Compound; Symmetry; Case; Functional; Result; measured
GaInTe4Zn; C2; ε_biax = +3% in the (001) plane; WC; CBM effective mass 0.09 m0; -
Ca2FeO5V; Cc; -; PBE+U; largest atomic spin magnetic moment 4.150 μ_B; -
hafnium silicate; P-4m2; -; MACE-MPA-0+D3(BJ) (machine-learned potential); average volume per atom 10.1 Å³ per atom; HfSiO4 (I41/amd): volume 10.73 Å³/atom (diffraction)
HfNbO8Zr2; R-3m; -; PBEsol; average volume per atom 10.6 Å³ per atom; -